We ran BLYP on the neutral point defect La_Sc in La2Sc2Ge2N (space group No. 139) (35-atom cell, from the pure elements) (remark: doubtful: it includes the strain energy of another functional's geometry) and found that its energy of formation is 2.24 eV.

When CdInPSe (space group R3m) is calculated with PBEsol, the minimum optical phonon frequency ω_min at the Γ point (imaginary modes negative) is 41.41 cm⁻¹.

When the (10-10) facet of manganese platinum fluoride MnPtF6 (space group No. 148) (4.5 Å film) is calculated with PBEsol (remark: not the ground state), the electron affinity (EA) is 6.91 eV.

We ran PBEsol on the (110) facet of Hf3SiN (space group No. 63) (6.4 Å film) and found that its density of states within about 0.2 eV of the Fermi energy is 0.882 states/eV per atom.

We ran PET-OMat-S (machine-learned potential) on TaNb3Pt8 intermetallic (space group No. 71) and found that its K0 is 230 GPa.

When Ta2Pt4Ni3 intermetallic (space group No. 12) is calculated with SG4, the density of states within about 0.2 eV of the Fermi energy is 0.778 states/eV per atom.

We ran SevenNet-0 (machine-learned potential) on CsSrTeF (space group No. 129) and found that its V/N is 32.0 Å3/atom.

When the point defect Zr_Mo in Cr3Si-type Mo3Sn (1 in 24) is calculated with r2SCAN+SOC, the density of states within about 0.4 eV of the Fermi energy is 0.537 states/eV per atom.

We ran HSE03 on the (10-10) surface of Sc4PtNi2Au (space group R-3m) (5.3 Å film) and found that its density of states within about 0.2 eV of the Fermi energy is 0.644 states/eV per atom.

We ran HSE06 on the point defect S_Se (site 1 of 4) in Sc2GeSe4 (space group No. 160) (1 in 16) (remark: doubtful: it includes the strain energy of another functional's geometry) and found that its substitution energy E_sub is 0.15 eV.

We ran r2SCAN on the (001) facet of NbAu2 intermetallic (space group No. 63) (4.8 Å film) and found that its average distance from each atom to its closest neighbor is 2.733 angstrom, its film thickness (nucleus to nucleus) is 2.662 angstrom and its smallest interatomic separation is 2.488 angstrom.

When Ca4Cu3NiSi8 (space group C2/m) is calculated with PET-OMat-S (machine-learned potential), the K0 is 69 GPa.

We ran PET-OMat-S (machine-learned potential) on the neutral point defect Va_Pt (site 2 of 5) in RuPt14Pd intermetallic (space group No. 123) (32-atom cell, from the pure elements) and found that its energy of formation is 0.94 eV.

When the (11-20) facet of magnesium beryllium zinc telluride MgBeZn2Te4 (space group No. 156) (6.4 Å film) is calculated with HSE06, the surface energy per unit area is 0.25 J/m^2.

When the neutral point defect Ga_i in barium gallium antimonide Ba6GaSb2 (space group No. 157) (27-atom cell) is calculated with r2SCAN, the largest displacement of a host atom is 1.233 angstrom.

We ran rSCAN on the (100) facet of orthorhombic iron disulfide (4.4 Å film) (remark: doubtful: it includes the strain energy of another functional's geometry) and found that its surface energy per unit area is 2.06 J/m^2.

We ran SevenNet-0 (machine-learned potential) on Ti3GaAl2 intermetallic (space group No. 12) and found that its enthalpy of formation is -0.49 eV atom⁻¹.

As measured, MnNi6Al (alloy, Pm-3m) has a saturation moment per atom of 0.4662 μB (vibrating sample magnetometer down to 4.2 K). We ran MGGAC on MnNi6Al intermetallic (space group No. 123) and found that its total magnetic moment per atom is 0.83 μB per atom.

When the neutral point defect Se_S (site 1 of 3) in Hf2SnS3Se3 (space group No. 156) (63-atom cell, from the pure elements) is calculated with LDA (remark: doubtful: it includes the strain energy of another functional's geometry), the energy of formation is 0.50 eV.

When RhCu2Al3 intermetallic (space group No. 123) is calculated with HSE06 (remark: doubtful: it includes the strain energy of another functional's geometry), the enthalpy of formation is -0.58 eV atom⁻¹.

We ran N12 on the neutral point defect Va_Br in cesium beryllium bromide CsBeBr3 (space group No. 160) (35-atom cell, from the pure elements) (remark: doubtful: it includes the strain energy of another functional's geometry) and found that its energy of formation is 3.40 eV.

We ran r2SCAN on the (0001) facet of manganese carbide Mn3C2 (space group No. 167) (6.6 Å film) and found that its surface energy per unit area is 2.29 J/m^2.

We ran LDA on the (100) facet of strontium palladium antimonide SrPdSb (space group No. 109) (11.2 Å film) and found that its calculated energy band gap is 0.00 eV.

When the (001) surface of Co2C (space group Pnnm) (7.1 Å film) is calculated with PBEsol, the calculated energy band gap is 0.00 eV.

When Cs4Au2AsP (space group No. 38) is calculated with PET-OMat-S+D3(BJ) (machine-learned potential), the VRH shear modulus G is 7.62 GPa, the polycrystalline Young's modulus (Hill) is 20.24 GPa, the highest zone-center phonon frequency of the computed cell is 289.5 cm⁻¹, the mixing enthalpy with respect to Cmcm Cs2AuAs and Cmcm Cs2AuP is 0.093 meV per atom, the Poisson's ratio from the Hill-averaged bulk and shear moduli is 0.329 and the longitudinal sound speed in the polycrystalline material is 2.213 km/s.

When the (11-20) facet of InAl3N2P2 (space group No. 156) (7.0 Å film) is calculated with HSEsol, the ionisation energy is 5.47 eV.

We ran r2SCAN on ZrPt6Cu intermetallic (space group No. 123) and found that its density of states within about 0.4 eV of the Fermi energy is 0.747 states/eV per atom.

We ran r2SCAN on the neutral point defect Sb_As (site 1 of 3) in In6P2As3Sb (space group No. 1) (24-atom cell, from the pure elements) and found that its energy of formation is 0.51 eV.

When the lead tin sulfide Pb3Sn2S5 (space group No. 71) is calculated with r2SCAN, the lattice parameter along the a axis is 4.178 angstrom, the b-axis length is 5.917 angstrom and the unit cell dimension c is 20.91 angstrom.

We ran r2SCAN on the (010) surface of Zr2TiC2 (space group C2/m) (7.0 Å film) and found that its surface energy per unit area is 1.72 J/m^2.

We ran r2SCAN on Ba2SrCaSe3S (space group No. 6) and found that its orientationally averaged effective hole mass (harmonic average) is 0.519 m₀ and its mixing enthalpy with respect to P2/m Ba2SrCaSe4 and P2/m Ba2SrCaS4 is 3.273 meV per atom.

We ran BLYP on Sc6PtCu5 (space group Cmmm) and found that its density of states within about 0.4 eV of the Fermi energy is 0.793 states/eV per atom.